DFT results

Experimentally, unstrained Mg2Si (Fm-3m) has a smallest direct gap of 2.17 eV (roughly, at 77 K, by reflectivity).
Task: estimate the GW (G0W0 from PBE) result for cubic Mg<sub>2</sub>Si (+2.4% uniaxial strain along [111], other dimensions held).
Answer: calculated minimum direct band gap 2.139 eV